We ran HSE06 with spin-orbit coupling where it matters, at 300 K on CuAlTe2 (I-42d) and found that its m*$_{DOS}$,h (HSE06) is 0.53 m0.
When the (001) surface of Pd6CuGa2 (P42/mnm) is calculated with r²SCAN, the surface energy σ is 1.53 J/m².
We ran r²SCAN on CsU3O9 (P6/mmm) and found that its density is 7.06 g/cm³, its E$_{compound}$ − E$_{competing}$ phases is -4 meV/atom, its energy of cohesion is 6.53 eV/atom and its D(E$_{F}$) is 0.96 per eV per atom.
When the ISbSe(101) surface (No. 62) is calculated with the study of adsorption in HSE06+D4 (starting from r2SCAN+rVV10's structures), the energy of adsorption of CO from the D4-corrected HSE06 hybrid functional is -0.20 eV.
When the beta-Ta(110) surface (No. 136) is calculated with r²SCAN, the surface energy σ is 2.77 J/m². In the lab, Ta (bcc, Im-3m) shows a mean surface energy of 2.9 J/m² (best value, extrapolated to 0 K).
We ran r²SCAN on the dilute limit of Cl doping in C$_{3}$Nb$_{2}$Ti (No. 12) and found that its C-site substitutional solution enthalpy of Cl is 1.22 eV, its heat of solution of chlorine on the carbon sublattice at the solubility limit is 3.17 eV and its relaxation volume of Cl on the C site is 11.8 Å³.
When AgMg$_{4}$Rh$_{3}$ (No. 166) is calculated with r2SCAN+rVV10, the bulk modulus B$_{0}$ is 117 GPa.
When AgHg2InS4 (Cm) is calculated with HSE06+D3, the theoretical electronic band gap is 0.74 eV.
We ran r²SCAN on Hf36CoSi17C18 (Amm2) (remark: the magnetic order is undecided) and found that its net spin moment is 0.00 μB/atom.
When Cd$_{2}$CuInS$_{4}$ (No. 121) is calculated with r²SCAN, the formation energy is -0.72 eV/atom.
We ran r²SCAN on the IrO$_{9}$P$_{3}$(10$\bar{2}$) surface (No. 2) and found that its ionisation energy is 7.37 eV.
We ran GGA-PBEsol on ordered W$_{0.75}$Mo$_{0.25}$ (No. 225) and found that its net spin moment is 0.00 μB/atom.
We ran r²SCAN on Ag$_{7}$Cd (No. 225) and found that its theoretical electronic band gap is 0.00 eV.
We ran HSEsol on Cd$_{23}$HgMg$_{8}$Se$_{32}$ (No. 111) and found that its formation energy is -0.88 eV/atom.
When Ca$_{7}$O$_{88}$Ta$_{32}$Zn (No. 5) is calculated with r²SCAN, the mean atomic volume is 12.9 Å3/atom.
When SbSeY$_{2}$ (No. 59) is calculated with r2SCAN+rVV10, the formation energy is -1.73 eV/atom.
We ran HSE on thortveitite-type Cd2As2O7 (C2/m) and found that its theoretical electronic band gap is 3.68 eV.
We ran the study of adsorption in BEEF-vdW (on RPBE's structures) on the Dy$_{2}$LiPd$_{5}$(101) surface (No. 139) and found that its standard deviation of the hydrogen adsorption energy over the BEEF-vdW ensemble is 0.19 eV.
When BiCs$_{2}$Na$_{2}$ (No. 166) is calculated with r2SCAN+rVV10, the mean atomic volume is 57.3 Å3/atom.
We ran r2SCAN+rVV10 on Ga(NO2)(NO3)4 (C2) and found that its formation energy is -0.46 eV/atom.
When C$_{54}$CaTi$_{26}$Zr$_{27}$ (No. 2) is calculated with r²SCAN, the mean atomic volume is 11.7 Å3/atom.
When Ga$_{2}$KPt$_{3}$ (No. 191) is calculated with r²SCAN, the density is 11.51 g/cm³, the E$_{compound}$ − E$_{competing}$ phases is -45 meV/atom, the energy of cohesion is 4.56 eV/atom and the D(E$_{F}$) is 0.33 per eV per atom.
We ran HSE on BaMgO$_{2}$ (No. 62) and found that its theoretical electronic band gap is 4.43 eV.
When PrMnGe (P4/nmm) is calculated with r²SCAN (remark: 4f levels left out), the theoretical electronic band gap is 0.00 eV.
We ran r2SCAN+D4 on Bi$_{2}$GeTe$_{4}$ (No. 166) and found that its mean atomic volume is 32.8 Å3/atom. Experimentally, Bi2GeTe4 (R-3m) has a volume of 29.61 Å³/atom (diffraction).
When BiAlO3 (R3m) is calculated with r²SCAN, the density is 8.42 g/cm³, the E$_{compound}$ − E$_{competing}$ phases is 55 meV/atom and the energy of cohesion is 5.13 eV/atom. As measured, BiAlO3 (perovskite, R3c) has a density of 8.201 g/cm³ (from unit-cell volume).
We ran GGA-PBEsol on cementite-type CCr$_{3}$ and found that its density is 7.40 g/cm³, its E$_{compound}$ − E$_{competing}$ phases is 11 meV/atom and its D(E$_{F}$) is 0.74 per eV per atom.
When O$_{48}$PtRu$_{11}$ (No. 5) is calculated with r2SCAN+rVV10, the bulk modulus B$_{0}$ is 17 GPa.
We ran r2SCAN+U, scaled to measurement on BeN$_{4}$Si$_{2}$Zn (No. 82) and found that its r2SCAN+U-derived photon energy of Mn(II) emission is 2.07 eV.
When Ga$_{2}$S$_{2}$Te (No. 9) is calculated with r2SCAN+rVV10, the mean atomic volume is 24.2 Å3/atom.
We ran r²SCAN on the (111) surface of ZrTaN3 (Ibca) and found that its surface energy σ is 1.26 J/m².
We ran r2SCAN+rVV10 on Al$_{7}$O$_{48}$Si$_{16}$Y (No. 1) and found that its mean atomic volume is 12.3 Å3/atom.